DFT results

manganese aluminum boride MAB phase (Cmmm), under biaxial strain of +1.2% in the (100) plane
functional: optPBE-vdW
average DOS within approximately ±0.2 eV of the Fermi level: 0.541 states/eV per atom
spin polarization ratio near the Fermi energy: 33.80 %
maximum spin magnetic moment on a single atom: 0.424 μB
strain energy: 3.140 meV/atom
direction-averaged in-plane stress σ<sub>ip</sub> (positive for tension): 4.204 GPa
experimental value: unstrained Mn2AlB2 (Cmmm): ordered moment = 0.71 μB (for Mn, 1.6 K, neutron powder diffraction)

rhombohedral InGa<sub>4</sub>Al<sub>2</sub>As<sub>7</sub> (R3m)
functional: MACE-MPA-0 (machine-learned potential)
remark: without LO-TO splitting
highest-frequency Γ mode without LO–TO splitting: 336 1/cm

hexagonal MgNi<sub>2</sub>Te<sub>3</sub> (P6<sub>3</sub>22), under biaxial strain of -0.8% in the (0001) plane
functional: PET-OMat-S (machine-learned potential)
average volume per atom: 21.0 Å3/atom

orthorhombic sulfur(IV) oxide (Aea2)
functional: HSE06+D3
calculated E<sub>g</sub> (direct): 5.176 eV
median optical transition energy: 11.68 eV

tetragonal Na<sub>2</sub>MgH<sub>4</sub> (I4/mmm)
functional: r2SCAN0
calculated VBM–CBM gap: 5.64 eV

tetragonal CsNaTlPO<sub>4</sub> (I-4)
functional: HSE06
remark: doubtful
direction-averaged hole mass m<sub>h</sub> (harmonic mean): 5.030 mₑ

trigonal MgYRh<sub>2</sub>Sn<sub>2</sub> (P-3m1)
functional: HSE06
remark: without LO-TO splitting
highest-frequency Γ mode without LO–TO splitting: 288 1/cm

monoclinic C<sub>2</sub>H<sub>8</sub>N<sub>6</sub>NiS<sub>2</sub> (P2<sub>1</sub>/c), at p = 1 GPa
functional: optB88-vdW
remark: doubtful
direction-averaged hole mass m<sub>h</sub> (harmonic mean): 4.463 mₑ